Computed values

According to GGA-PBE, Ti3PtSi4 (Pm) (+1% uniaxial strain along [010]) has a mean density of states in a window of roughly ±0.2 eV centred on E_F of 0.648 states/eV per atom, a strain-induced change in total energy of 0.701 meV/atom and a longitudinal stress in uniaxial tension (+) or compression (−) of 1.487 GPa.
At the PW91 level, cubic perovskite CaSnO3 (Pm-3m) shows a calculated minimum vertical band gap of 2.248 eV.
According to GGA-PBEsol, MgCd3SSe3 (R3m) (+1.8% shear strain between [1-100] and [11-20]) has a m_e* of 0.10 m_e.
According to GGA-PBEsol, rock-salt sodium iodide (remark: without LO-TO splitting) has an ω_max(Γ) of 118 1/cm. In the lab, NaI (Fm-3m) shows a highest zone-centre phonon of 115 cm⁻¹ (film, far-infrared transmission).
According to r²SCAN, PdRh3 (Pm-3m) (remark: doubtful) has a mean magnitude of the group velocity on the Fermi surface of 3.252 10⁵ m/s.
At the HSE level, spinel hafnium(IV) nitride shows a calculated bandgap of 1.91 eV. Experiment gives Hf3N4 (I-43d) a band gap of 1.8 eV (at an unstated temperature, by x-ray absorption and emission).
According to HSEsol, Sc2AgCuCl8 (P-4) has a calculated minimum vertical band gap of 4.035 eV.
According to GGA-PBE, TiSi2C3 (P63mc) has a unit cell dimension a of 3.158 angstrom, a lattice constant c of 15.81 angstrom, a ρ of 3.407 g/cm^3 and a ⟨d_NN⟩ of 1.922 angstrom.